Mn2LuSi2 (I4/mmm) / optB88-vdW+U / DOS within ~0.2 eV of EF 0.496 states/eV per atom / spin polarisation in the vicinity of the Fermi level 8.08 % / maximum atom-resolved spin moment 1.711 μ_B
Mo2WTaN4 (P-3m1), at 12 gigapascals / r2SCAN+SOC / DOS within ~0.2 eV of EF 0.311 states/eV per atom
GePb5C2 (Pmm2) / DFT (LDA) (remark: doubtful) / DOS within ~0.2 eV of EF 0.321 states/eV per atom
CsF2 (I4/mmm), sheared by +5.4% between the [110] and [001] axes / AM05 / DOS within ~0.2 eV of EF 0.594 states/eV per atom / average vF 3.928 10⁵ m/s
B2 RuAl (Pm-3m), -2.4% uniaxial strain along [001] / DFT-HSE06 / DOS within ~0.2 eV of EF 0.600 states/eV per atom / average vF 6.962 10⁵ m/s
RhLaMgGe2 (I-4m2) / DFT-PBEsol / DOS within ~0.2 eV of EF 0.434 states/eV per atom / shear modulus (VRH average) 55.98 GPa / E_Hill 142.1 GPa / single-crystal elastic constant C11 153.0 GPa / single-crystal elastic constant C12 77.65 GPa / single-crystal elastic constant C13 71.13 GPa
BaLaRu2Ge2 (P4mm) / DFT-PBEsol / DOS within ~0.2 eV of EF 0.716 states/eV per atom / shear modulus (VRH average) 28.58 GPa / E_Hill 70.95 GPa / single-crystal elastic constant C11 143.4 GPa / single-crystal elastic constant C12 55.35 GPa / single-crystal elastic constant C13 23.08 GPa
InBNAs (R3m), +3% shear strain between [1-100] and [0001] / WC / DOS within ~0.2 eV of EF 0.036 states/eV per atom / elastic strain energy 1.777 meV/atom / τ 1.251 GPa
NbO (R-3m), in the unit cell of VO / DFT-PBEsol / DOS within ~0.2 eV of EF 0.356 states/eV per atom / average vF 9.185 10⁵ m/s
Nb3CoAl3Si2 (P-62m) / r2SCAN+rVV10 / DOS within ~0.2 eV of EF 0.431 states/eV per atom
CuAgCa2As2 (P-6m2), in the unit cell of Sr2AgCuAs2 / MS1 / DOS within ~0.2 eV of EF 0.109 states/eV per atom
ScRuRhGa (F-43m) / MS0 / DOS within ~0.2 eV of EF 0.609 states/eV per atom / average vF 4.565 10⁵ m/s
ScCo2Zr (Fm-3m) / DFT-r2SCAN / DOS within ~0.2 eV of EF 0.402 states/eV per atom / average vF 5.348 10⁵ m/s / spin polarisation in the vicinity of the Fermi level 50.57 % / maximum atom-resolved spin moment 1.280 μ_B
ordered Zr0.5Ti1.5Ge (I4mm) / DFT-r2SCAN / DOS within ~0.2 eV of EF 0.955 states/eV per atom / Drude plasma energy ħω_p averaged over directions 3.710 eV / Drude plasma frequency for light polarized in the basal plane 3.874 eV / ħω_p,c 3.358 eV / orientation-averaged ρλ product 11.36 10⁻¹⁶ Ω m² / basal-plane ρλ 10.42 10⁻¹⁶ Ω m²
CuTlTe2 (I-42d), -0.5% biaxial strain in the (001) plane / rev-vdW-DF2 / DOS within ~0.2 eV of EF 0.129 states/eV per atom
IrFeSi2 (P4/mmm) / BLYP / DOS within ~0.2 eV of EF 0.420 states/eV per atom / average vF 5.419 10⁵ m/s
BaSrCu3O5 (Amm2), -3% biaxial strain in the (001) plane, other dimensions held / MS1 / DOS within ~0.2 eV of EF 0.304 states/eV per atom
Pt2IrW3 (P4/mmm) / OFR2 (remark: doubtful: the average over energy may be far from the value at the Fermi level itself, and can even change the other way) / DOS within ~0.2 eV of EF 0.673 states/eV per atom
Ti3W2Ta4 (P-3m1) / DFT-PBEsol / DOS within ~0.2 eV of EF 1.434 states/eV per atom / shear modulus (VRH average) 59.64 GPa / E_Hill 162.5 GPa / single-crystal elastic constant C11 276.0 GPa / single-crystal elastic constant C12 152.4 GPa / single-crystal elastic constant C13 158.2 GPa
Co3CdGe2 (P6/mmm) / HSE03 / DOS within ~0.2 eV of EF 0.308 states/eV per atom / maximum atom-resolved spin moment 1.668 μ_B
MnSrGe (P4/nmm), +2% strain along the [001] axis, no transverse cell relaxation / DFT-PBEsol / DOS within ~0.2 eV of EF 0.671 states/eV per atom / spin polarisation in the vicinity of the Fermi level -32.96 % / maximum atom-resolved spin moment 2.303 μ_B / elastic strain energy 1.057 meV/atom / tension-positive uniaxial stress 0.659 GPa [measured: unstrained MnSrGe (P4/nmm): ordered moment 3.29 μB (for Mn, at a low temperature, by neutron diffraction)]
V2YGe2 (I4/mmm) / DFT-PBEsol / DOS within ~0.2 eV of EF 0.392 states/eV per atom / shear modulus (VRH average) 53.80 GPa / E_Hill 142.0 GPa / single-crystal elastic constant C11 155.5 GPa / single-crystal elastic constant C12 137.6 GPa / single-crystal elastic constant C13 85.69 GPa
Rh3Ru (Pmmm) / optB86b-vdW / DOS within ~0.2 eV of EF 1.141 states/eV per atom / average vF 4.528 10⁵ m/s
ZrMo3Ge2 (I4mm), on the lattice of ZrTi3Ge2 / DFT-r2SCAN / DOS within ~0.2 eV of EF 0.847 states/eV per atom / Drude plasma energy ħω_p averaged over directions 4.339 eV / Drude plasma frequency for light polarized in the basal plane 4.282 eV / ħω_p,c 4.452 eV / orientation-averaged ρλ product 10.59 10⁻¹⁶ Ω m² / basal-plane ρλ 10.61 10⁻¹⁶ Ω m²